{"compound": "Hf3Pd4As4", "space_group": "Immm", "system": "(101) surface", "method": "r2SCAN meta-GGA", "vacuum work function [eV]": 5.09}
{"compound": "PdNbB(210) surface", "space_group": "No. 62", "method": "r2SCAN meta-GGA", "surface energy γ [J m⁻²]": 2.29}
{"compound": "Hf3C2N", "space_group": "P-3m1", "system": "dilute Co solute", "method": "DFT (PBEsol)", "solution energy of Co [eV]": 2.23, "E_sol(Co) at the solubility limit [eV]": 2.71, "ΔV per Co atom [Å³]": 8.9}
{"compound": "Rh3ScSi2", "space_group": "No. 74", "method": "r2SCAN meta-GGA", "density [g/cm^3]": 7.47, "E_hull (compound itself excluded from the hull) [meV/atom]": 35, "crystal binding energy relative to isolated atoms [eV atom⁻¹]": 5.95, "N(E_F) [per eV per atom]": 0.19}
{"compound": "Sn2Te3", "space_group": "No. 166", "method": "r2SCAN meta-GGA", "volume per atom [Å^3/atom]": 32.7}
{"compound": "ordered Sn0.2Ge0.8Te0.8S0.2", "space_group": "No. 160", "method": "vdW-DF-cx", "calculated bandgap [eV]": 0.47}
{"compound": "Ag2BaO2", "space_group": "No. 141", "method": "HSE06 hybrid DFT", "magnetic moment [Bohr magnetons per atom]": 0.00}
{"compound": "In4PdCa", "space_group": "No. 63", "method": "r²SCAN+rVV10", "formation energy from the elements [eV atom⁻¹]": -0.53}
{"compound": "ZnSb2Te4", "space_group": "No. 166", "method": "HSE06 hybrid DFT", "calculated smallest direct band-gap energy E_g,dir [eV]": 0.60}
{"compound": "AgDyO2(01-15) surface", "space_group": "No. 166", "method": "r2SCAN meta-GGA", "surface energy γ [J m⁻²]": 1.03}
{"compound": "ZnSmCsTe3", "space_group": "No. 63", "method": "r2SCAN meta-GGA", "remark": "4f levels left out", "calculated bandgap [eV]": 1.74}
{"compound": "silver metaniobate (AgNbO3)", "space_group": "No. 63", "experiment": "AgNbO3 (Pbcm): volume = 12.15 Å³/atom (292 K, diffraction)", "method": "r2SCAN meta-GGA", "volume per atom [Å^3/atom]": 12.1}